compound & space group & system & theory & volume per atom [Å3/atom] & experiment \\
\hline
trigonal CsGaAsH & P3m1 & - & DFT-PBEsol & 23.8 & - \\
orthorhombic HfPtZn & Cmcm & - & SevenNet-l3i5 (machine-learned potential) & 17.3 & - \\
rhombohedral MgHg₄Se₃Te₂ & R3m & - & AM05 & 31.4 & - \\
WAlO4 & C2/m & - & DFT-PBEsol & 9.9 & volume 9.78 Å³/atom (diffraction) \\
NaGaAs & C2/m & at 3 GPa & DFT-r2SCAN & 21.6 & - \\
rhombohedral PtCuAl₄ & R3̄m & - & MACE-MPA-0 (machine-learned potential) & 16.8 & - \\
MnNi2Ga & Fm-3m & - & WC & 11.8 & - \\
MgHg2Zn3O6 & P3m1 & - & r²SCANh & 13.3 & - \\
tetragonal Al₄P₃As & P4̄m2 & - & GFN1-xTB (tight binding) & 21.5 & - \\
AgCuAl2Te4 & I-4 & - & optB88-vdW & 30.2 & - \\
trigonal MgZnInSn & P3m1 & - & DFT-PBEsol & 23.7 & - \\
SrTi2C2 & I4/mmm & - & DFT-r2SCAN & 16.7 & - \\
tetragonal Sc₂GaAlN₄ & P4/mmm & under an applied pressure of 1.5 GPa & DFT-r2SCAN & 10.3 & - \\
cubic KBaHf₂O₆ & Fm3̄m & - & DFT-PBEsol & 14.3 & - \\
YWN3 & P21/m & - & DFT-PBEsol & 15.4 & - \\
LiNbO3-type zinc metastannate & - & +1.5% [0001] uniaxial strain & SevenNet-l3i5 (machine-learned potential) & 11.8 & - \\
rhombohedral Bi₄S₃ & R3̄m & - & r²SCAN+D3(BJ) & 28.6 & - \\
tetragonal RbLiBr₂ & P4/nmm & - & DFT (LDA) & 27.9 & RbLiBr2 (Cmcm): volume 31.56 Å³/atom (diffraction) \\
rhombohedral Pb₂Cd₃STe₄ & R3m & - & rev-vdW-DF2 & 38.7 & - \\
rhombohedral Pb₄ZnS₂Te₃ & R3m & - & DFT-PBEsol & 36.1 & - \\
orthorhombic MgSc₂Zn & Cmmm & - & DFT-HSE06 & 21.2 & - \\
rhombohedral Ge₂GaSbSe₅ & R3m & - & r²SCAN+rVV10 & 24.0 & - \\
Nb4S3Se5 & P3m1 & +1.2% uniaxial strain along [1-100] & HSE06+D3(BJ) & 19.9 & - \\
tetragonal TaCoGe & P4/nmm & - & SevenNet-l3i5 (machine-learned potential) & 14.4 & - \\